DFT results

| crystal | symmetry | case | method | remark | result | expt. |
|---|---|---|---|---|---|---|
| Cu₄PbSiS₄Se₂ | Cm, #8 | - | DFT-LDA | - | average DOS within approximately ±0.4 eV of the Fermi level 0.335 states/eV per atom | - |
| S₂I | C2/m, #12 | - | HSE06+D3(BJ) | - | theoretical minimum direct band gap 1.640 eV | - |
| dihafnium silicide | I4/mcm, #140 | +1.5% [100] uniaxial strain | r2SCAN meta-GGA | - | unit-cell edge length c 5.149 Å; density 11.45 g/cm³; average nearest-neighbour interatomic distance 2.720 Å; shortest Si nearest-neighbour distance 2.575 Å; longest Si bond length in the first coordination shell 2.806 Å; avg. transverse strain ε_T -0.351 % | unstrained Hf2Si (Al2Cu type, I4/mcm): density 11.49 g/cm³; unstrained Hf2Si (tetragonal, I4/mcm): a = 6.48, c = 5.21 Å |
| Mo₄AuGeC₂ | P-6m2, #187 | - | GGA-PBEsol | - | bulk modulus K 235 GPa | - |
| HfSeH2 | R3m | - | r2SCAN meta-GGA | - | atomic volume 12 A^3/atom | - |
| MgBi2O6 | Cmmm | - | r2SCAN meta-GGA | doubtful | theoretical E_gap 0.0 eV | MgBi2O6 (P42/mnm): band gap 1.8 eV (powder, optical band gap) |
| Sb₂O₂Se | Immm, #71 | pressure: 2 GPa | rMS-RPBEl | - | average DOS within approximately ±0.2 eV of the Fermi level 0.084 states/eV per atom | - |
| MgAl2GeO6 | P-3m1 | - | r²SCAN+D3(BJ) | - | atomic volume 10 A^3/atom | - |
| TaMo6 | I4/mmm | - | GGA-PBEsol | - | theoretical E_gap 0.0 eV | - |
| Y3Pt2Hg3 | P-62m | - | SevenNet-0 (machine-learned potential) | - | Hill shear modulus 20.55 GPa; Young's modulus (Voigt–Reuss–Hill average) 56.65 GPa; C11 111.4 GPa; C12 74.33 GPa; C13 61.66 GPa; C33 90.53 GPa | - |
| Bi₂MoO₆ | Aea2, #41 | - | r²SCANh | - | theoretical E_gap 2.9 eV | Bi2MoO6 (Pca21): band gap 2.7 eV (direct, approximate) |
| CuNCO | Cm | +3.6% uniaxial strain along [010], other dimensions held | TASK | doubtful | directional harmonic mean hole mass ⟨1/m_h*⟩⁻¹ 3.692 m₀ | - |
| MnFe₁₁Ir₄ | Pm-3m, #221 | -0.8% (001) biaxial strain | OFR2 | - | average DOS within approximately ±0.4 eV of the Fermi level 0.822 states/eV per atom; near-E_F spin polarization 14.25 %; largest on-site spin moment 2.856 μB; total energy per atom referenced to zero strain 1.695 meV per atom; avg. in-plane stress (+ = tension) -2.423 GPa | - |
| Mn₇Fe₂O₆ | C2/m, #12 | in the unit cell of Mn₇Ga₂O₆ | HSE06 hybrid DFT | - | net magnetic moment μ 2.5 μB per atom | - |
| NbCo₃Si₄ | R3, #146 | - | r2SCAN meta-GGA | - | density 6.504 g/cm³; average nearest-neighbour interatomic distance 2.317 Å; a-axis lattice constant 6.407 Å; unit-cell edge length c 8.232 Å; ⟨d_NN⟩ (Nb site, 13-fold coordination) 2.671 Å | - |
| TaIrCo6 | P4/mmm | - | SOGGA | - | atomic volume 11 A^3/atom | - |
| YLuAl2O6 | P-3m1 | +1% uniaxial strain along [1-100] | r2SCAN meta-GGA | - | avg. transverse strain ε_T -0.314 % | - |
| Ti₂Pt₃S₄Se₆ | P3m1, #156 | pressure: 4 GPa | GFN1-xTB (tight binding) | - | theoretical E_gap 0.0 eV | - |
| VSSe | Cm, #8 | - | rev-vdW-DF2 | - | net magnetic moment μ 0.3 μB per atom | - |
| RbMgAgTe₂ | I-4m2, #119 | - | AM05 | - | theoretical E_gap 1.5 eV | - |
| Cr4FeIr4 | Imm2 | - | mBEEF | - | theoretical E_gap 0.0 eV | - |
| ScMn₂Al₄ | I4/mmm, #139 | - | r²SCAN+rVV10 | - | formation enthalpy -0.4 eV per atom | - |
| Hf₄MoN₃ | P6₃/mmc, #194 | - | MACE-MPA-0 (machine-learned potential) | - | atomic volume 14 A^3/atom | - |
| VTl₂F₄ | I4/mmm, #139 | -1% (110) biaxial strain | PET-OMat-S (machine-learned potential) | - | atomic volume 18 A^3/atom | - |